DFT results

Crystal  Symmetry  Case  Functional  Remark  Volume [Å³ per atom]  experiment
Bi2Al4SeS  No. 119  -  GGA-PBEsol  -  21.9  -
ZrPbO3  No. 11  uniaxial strain ∥ [010]: +2.4%  PET-OMAD-S (machine-learned potential)  -  13.8  unstrained ZrPbO3 (Pbam): volume = 14.25 Å³/atom (300 K, diffraction)
GaIn5P6  No. 156  -1% equibiaxial strain in (0001)  PET-OMat-S (machine-learned potential)  -  25.1  -
Zn2Si2P3Sb  No. 5  -  HSE  -  21.0  -
Pd3Sc2Y  No. 123  under an applied pressure of 2.5 GPa  GGA-PBEsol  -  18.1  -
Ta3Ba4LiO12  No. 229  -  HSE  -  13.8  Ta3Ba4LiO12 (P63mc): volume = 13.91 Å³/atom (diffraction)
Ga2AuRh4Fe  No. 123  -  PET-OMat-S (machine-learned potential)  doubtful: it relaxed to a cell whose proportions differ from the given one's by over 8%  14.4  -
In4GaAs2Sb3  No. 119  uniaxial strain ∥ [100]: +3%  r²SCAN  -  31.6  -